Calculated properties

| crystal | space group | case | theory | remark | largest on-site spin moment [μB] | experiment |
|---|---|---|---|---|---|---|
| CrCsP₂Te₇ | C2 | - | HSEsol | - | 3.281 | - |
| EuGdO₂ | R3m | (11-20) slab, film 5.7 angstroms in thickness | GGA-PBE | - | 6.702 | - |
| MnPtS₃Se | - | free-standing 2D crystal | PBE+U | - | 3.473 | - |
| O₅Ta₂ | Cmmm | Zr incorporated on the Ta sublattice, doped with 25% zirconium | PW91 | - | 0.196 | - |
| CdCl2-type I₂Ni | R-3m | free-standing 2D crystal, 4L | PBE+D3(BJ) | not the ground state | 1.229 | - |
| Al₃PSb₂ | Cm | Sn incorporated on the Al sublattice (next to 2 P and 2 Sb), 1 in every 15 substituted | HSE | - | 0.161 | - |
| Br₂ClCr | - | free-standing 2D crystal | r²SCAN | - | 2.802 | - |
| Cl₂I₂MnPb | P2/m | - | DFT-LDA | - | 4.272 | - |
| CoF₄Mn | - | thin (100)-oriented layer, thickness ≈ 10 Å, indexed as {110} in the underlying tetragonal cell, Br substituted for the outermost F | HSE03 | - | 4.260 | - |
| willemite-II N₄Si₃ | - | C incorporated on the N sublattice, 1 in every 16 substituted | DFT-LDA | - | 0.662 | - |
| Al₆As₃PSb₂ | Pmm2 | neutral Sb-site vacancy (site 1 of 2), calculated in a cell of 24 atoms | SCAN | - | 0.064 | - |
| Br₃Cr | - | free-standing 2D crystal | HSE | - | 3.121 | - |
| TiNbO4 | I-4m2 | - | GGA-PBE | - | 0.324 | - |
| Cr₂Se₃ | R-3 | - | GGA-PBEsol | - | 2.648 | ordered moment 2.6 μB (for Cr, 6.5 K, quoted from the magnetic structure study of Adachi et al.) |
| Li4NI | R-3m | neutral Li vacancy (6-fold site), 24-atom cell | GGA-PBE | - | 0.292 | - |
| Na5ReO6 | C2/m | neutral O vacancy (site 1 of 2), 36-atom cell | GGA-PBEsol | doubtful | 0.333 | - |
| ilmenite NiO₃Ti | R-3 | In incorporated on the Ti sublattice, 1 in every 8 substituted | GGA-PBEsol | - | 1.467 | - |
| V2AlGaO6 | R3 | - | AM05 | - | 1.811 | - |
| CoFe₂Ni₂ | I4mm | - | GGA-PBEsol | - | 2.371 | - |
| Cr₅S₅Te₃ | Cm | - | HSE | - | 3.022 | - |
| Br₇ClLi₆V | I4mm | - | GGA-PBEsol | - | 2.497 | - |
| Cs₂MnS₂ | Ibam | - | GGA-PBEsol | - | 4.155 | - |
| Hf3TiO8 | Fmm2 | Ta substituting for Hf (8-fold site), 1 in 6 | GGA-PBE | - | 0.327 | - |
| BaSrZrMnO6 | Pmmm | - | r²SCAN | not the ground state | 2.542 | - |
| Mn₃Sn | P6₃/mmc | - | GGA-PBE | - | 1.676 | ordered moment 3 μB (for Mn, by neutron diffraction) |
| rock-salt EuO | - | (110) slab, film 8.8 angstroms in thickness | GGA-PBEsol | - | 6.591 | - |
| CrCl3 | - | sheet | r²SCAN | - | 2.761 | - |
| cubic BaO₃Ru | - | - | HSE | - | 1.273 | - |
| VCr2O6 | P42/mnm | (001) surface, 12.8 Å film | RPBE | - | 2.285 | - |
| CoCl2 | P-3m1 | sheet, 2 layers | rev-vdW-DF2 | - | 2.482 | - |
| C₂MnO₆ | P2₁/c | free-standing 2D crystal, 2L | r2SCAN+rVV10 | - | 3.032 | - |
| MnFeNi2 | P4/mmm | Cu substituting for Ni, 25% Cu | GGA-PBE | - | 3.326 | - |